First-principles data

At the HSE06@PBE level, a two-dimensional crystal of Re3Te2Se2Br (+1% biaxial strain in its plane) shows a calculated band gap of 1.61 eV.
According to GW (G0W0@PBE), Mg2ZnO3 (space group P-3m1) (+1.5% biaxial strain in the (0001) plane, other dimensions held) has a calculated band gap of 4.79 eV.
According to HSE06@PBE, tetragonal GeSi5N8 (space group I-4) (-1.5% uniaxial strain along [110]) has a calculated band gap of 5.25 eV.
At the GW (G0W0@PBE) level, 4H-SnS2 (space group P63mc) shows a calculated band gap of 1.93 eV. In experiments on SnS2 (P63mc), the band gap is 2.22 eV (4-layer polytype, optical absorption).
According to HSE06@PBE, monoclinic Ge2NPO (space group Cc) (+3.6% biaxial strain in the (001) plane, other dimensions held) has a calculated band gap of 2.96 eV.
According to PBE0@PBE, trigonal In4Se3S (space group P-3m1) (P-3m1 order with 17% unlike pairs) has a calculated band gap of 1.67 eV.
According to r²SCAN+rVV10, orthorhombic Ga3Ni3P4Cl4 (space group Imm2) (on the lattice of Fe3Ni3P4Cl4) has a calculated band gap of 0.00 eV.
At the GW (G0W0@PBE) level, BaSrTi2O6 (space group Imm2) shows a calculated band gap of 3.55 eV. In experiments on Ba0.5Sr0.5TiO3 (alloy, Pm-3m), the optical gap is 3.2 eV (film, spin-coated at 8000 rpm on Si(100), annealed 850 C, reflectance Tauc plot).
According to MS2, KMgNdHg (space group F-43m) has a calculated band gap of 0.00 eV.
According to DFT-PBE, orthorhombic HfNb3S4O4 (space group Cmmm) has a calculated band gap of 0.00 eV.
According to DFT (r2SCAN), monoclinic Co2Cu2AlGaAs2 (space group Pm) has a calculated band gap of 0.00 eV.
According to DFT-PBEsol, TiSiO4 (space group P2) (+1.6% uniaxial strain along [010], other dimensions held) has a calculated band gap of 3.96 eV.
At the DFT (LDA) level, tetragonal W2RuAl5 (space group P4/mmm) shows a calculated band gap of 0.00 eV.
According to DFT-PBEsol, BaPbTi2O6 (space group I4mm) (+1.6% biaxial strain in the (001) plane, other dimensions held) has a calculated band gap of 1.92 eV.
At the DFT-PBEsol level, hexagonal ZrSiC2 (space group P6_3mc) shows a calculated band gap of 0.64 eV.
At the PBE+D3(BJ) level, trigonal Mo2SeTe3 (space group P3m1) (-0.75% biaxial strain in the (0001) plane) shows a calculated band gap of 0.47 eV.
According to GW (G0W0@PBE), t-hafnium(IV) oxide has a calculated band gap of 6.30 eV. When HfO2 (phase not stated) is measured, the band gap is 5.68 eV (approximate value).
At the HSE06@PBE level, trigonal InAlN2 (space group P3m1) shows a calculated band gap of 1.92 eV. As measured, Al0.5In0.5N (alloy, wurtzite, P63mc) has an optical gap of 2.56 eV (film, sputtered on sapphire, degenerate n-type 10^20-10^21 cm-3, Burstein-Moss shifted).
At the DFT (r2SCAN) level, hexagonal TiSn (space group P-6m2) shows a calculated band gap of 0.00 eV.
At the GW (G0W0@PBE) level, tetragonal HfTiO4 (hafnium titanate) (space group I-4m2) (at 12 GPa) shows a calculated band gap of 3.99 eV. As measured, HfTiO4 (orthorhombic, Pbcn) has an optical gap of 3.42 eV (film, annealed, indirect allowed transition, XPS Hf:Ti 0.38:0.62, optical absorption).
According to DFT-PBE, Mn2Ta2O7 (space group Fd-3m) (+1.6% biaxial strain in the (001) plane, other dimensions held) (remark: not the ground state) has a calculated band gap of 1.47 eV.
According to GW (G0W0@PBE), orthorhombic GeSiO4 (space group P2_12_12) has a calculated band gap of 5.74 eV.
According to DFT-PBE, trigonal Fe3Co4Ni2Ge3 (space group P-3m1) (on the lattice of Fe3Co4Ni2Si3) has a calculated band gap of 0.00 eV.
According to PBE0, monoclinic HfSiO4 (hafnium(IV) silicate) (space group P2_1) has a calculated band gap of 7.06 eV. In experiments on HfSiO4 (amorphous), the band gap is 6.0 eV.
At the DFT (LDA) level, cuprite (red copper oxide) (+4.5% shear strain between [001] and [110]) shows a calculated band gap of 0.57 eV. When unstrained Cu2O (cuprite, Pn-3m) is measured, the band gap is 2.2 eV.
At the DFT-PBE level, rock-salt hafnium(III) nitride (space group Fm-3m) (-3% uniaxial strain along [001]) shows a calculated band gap of 0.00 eV. In the lab, unstrained HfN (Fm-3m) shows a band gap of 0 eV (a metal, no gap).
According to revPBE, rhombohedral Sc3AlN4 (space group R-3m) (-0.5% uniaxial strain along [11-20]) has a calculated band gap of 0.30 eV.
At the DFT (r2SCAN) level, Li2HfMoO6 (space group C2) (-2.4% biaxial strain in the (010) plane, other dimensions held) shows a calculated band gap of 2.84 eV.
According to DFT-PBE, zinc-blende GaN (space group F-43m) (+2.4% biaxial strain in the (110) plane) has a calculated band gap of 1.07 eV. In experiments on unstrained GaN (zincblende, F-43m), the band gap is 3.3 eV (0 K).
At the DFT-PBEsol level, tetragonal Mg3Cu2O4Cl2 (space group I4/mmm) (at 3 GPa) shows a calculated band gap of 0.00 eV.
At the DFT-PBE level, hexagonal TaAs (tantalum monoarsenide) (space group P-6m2) shows a calculated band gap of 0.00 eV.
At the HSE06@PBE level, hexagonal CsMgBr3 (caesium magnesium bromide) (space group P6_3/mmc) shows a calculated band gap of 5.41 eV.